DFT results

Li₄B₂O₅ [C2/c, no. 15]
functional: r2SCAN+rVV10
volume: 8.7 Å3/atom

(130)-oriented Ti₃ZnO surface [Cmcm, no. 63]
functional: r2SCAN
workfunction: 3.86 eV

orthorhombic CaVO₃
functional: HSE06
calculated minimum direct band gap: 1.76 eV
crystallographic density Dx: 4.31 g/cm^3
energy relative to competing phases: 24 meV per atom
experimental value: density 4.291 g/cm³ (perovskite type, X-ray cell volume)

titanium disulfide (TiS₂) [P3̄m1, no. 164]
functional: r2SCAN
volume: 20.2 Å3/atom
experimental value: volume 19.14 Å³/atom (diffraction)